compound & symmetry & system & method & volume per atom [Å^3/atom] & lab value \\
\hline
NiRhF6 & R-3 & - & r2SCAN+rVV10 & 11.4 & - \\
ordered Hf$_{0.5}$Ti$_{0.5}$Ir$_2$Zn & #123 & - & MS-B86bl & 14.6 & - \\
Hf6NiSb2 & P-62m & - & r2SCAN & 20.5 & - \\
Ti$_2$CrMo$_3$ & #166 & - & LDA & 15.2 & - \\
ordered HfSi$_{0.5}$Ge$_{0.5}$O$_4$ & #119 & - & PBEsol & 11.1 & - \\
HfMo$_2$O$_8$ & #164 & - & vdW-DF2 & 17.2 & - \\
NbSe & P63/mmc & - & HISS & 17.3 & - \\
ZrSb$_2$ & #140 & - & LAK & 25.6 & ZrSb2 (Pnnm): volume = 24.13 Å³/atom (diffraction) \\
ordered In$_{0.25}$Al$_{0.75}$P$_{0.5}$Sb$_{0.5}$ & #8 & - & SCAN0 & 25.4 & - \\
ordered Ba$_{0.25}$Sr$_{0.75}$O & #221 & 4 GPa & rigid-ion Morse (force field) & 17.1 & - \\
AuGeAs$_2$ & #12 & 10 GPa & r2SCAN-L & 18.4 & - \\
C$_5$Si$_3$ & #8 & - & PET-OMAD-S (machine-learned potential) & 9.2 & - \\